| crystal | space group | case | lab value | method | remark | result |
|---|---|---|---|---|---|---|
| C$_6$H$_{14}$S$_5$ | C2, #5 | at 3 gigapascals | - | r2SCAN+D3(BJ) | - | electron effective mass 1.06 electron masses |
| AuZn$_5$ | P2$_1$/m, #11 | (010)-plane biaxial strain: -2.25% | - | DFT (LDA) | - | density of states within about 0.4 eV of the Fermi level 0.254 states/eV per atom |
| LaZnGa$_3$ | I$\bar{4}$m2, #119 | strained +1.8% in shear between [100] and [001] | - | AM05 | - | density of states within about 0.2 eV of the Fermi level 0.270 states/eV per atom |
| SrIr$_4$P$_3$ | P4/mmm, #123 | - | - | PET-OMat-S (machine-learned potential) | - | bulk modulus 120 GPa |
| Ca2MnCrF10 | P-1 | at 6 GPa | - | OFR2 | - | magnetic moment 0.5 μB per atom |
| chalcopyrite silver aluminium selenide | - | -0.5% uniaxial deformation along [001] | unstrained AgAlSe2 (I-42d): volume = 23.83 Å³/atom (diffraction) | hybrid DFT (HSE06) | - | volume 25 Å³ per atom |
| Cs$_2$LiNF$_6$ | Fm$\bar{3}$m, #225 | at 3 gigapascals | - | DFT (LDA) | doubtful | hole mass (harmonic mean over directions) 4.029 m_e |
| TaFe$_2$Al | P4/mmm, #123 | - | - | WC | without LO-TO splitting | highest zone-center phonon 382 cm⁻¹ |
| Ba$_2$FePbO$_6$ | Fm$\bar{3}$m, #225 | - | - | CHGNet 0.3.0 (machine-learned potential) | not the ground state | shear modulus (Hill average) 34.66 GPa; Young's modulus (Hill average) 93.50 GPa; Poisson's ratio (Hill average) 0.349; longitudinal speed of sound in a polycrystal 4.568 km/s; transverse speed of sound in a polycrystal 2.201 km/s; elastic Debye temperature 300.6 K |
| Hf3PO | Cmcm | - | - | DFT (PBEsol) | - | elastic Debye temperature 349.1 K |
| Sc$_2$CoAlGe | C2/m, #12 | - | - | DFT (r2SCAN) | - | density 4.775 g/cm³; mean distance to the nearest neighbour 2.506 Å; lattice constant a 9.749 Å; lattice constant b 3.991 Å; lattice constant c 9.791 Å; β of the conventional cell 114.9 ° |
| ZrS$_2$I$_2$ | P$\bar{1}$, #2 | ε$_{biax}$ = +1.5% in the (001) plane, all other strains zero | - | rev-vdW-DF2 | - | calculated band gap 1.2 eV |
| BaMoSe$_3$ | P6$_3$/mmc, #194 | at 3 gigapascals | - | DFT (r2SCAN) | - | change in volume -5.497 % |
| NaRhS$_2$ | R$\bar{3}$m, #166 | - | - | DFT (PBEsol) | - | lowest optical phonon at the zone centre (negative if imaginary) 126.9 cm⁻¹ |
| Ag$_2$AuGaF$_6$ | C2/m, #12 | - | - | HSE12s | - | calculated smallest direct gap 2.958 eV; hole mass (harmonic mean over directions) 2.390 m_e |
| Cu2MnGeS4 | I-42m | - | - | SOGGA11 | - | formation energy -0.3 eV per atom |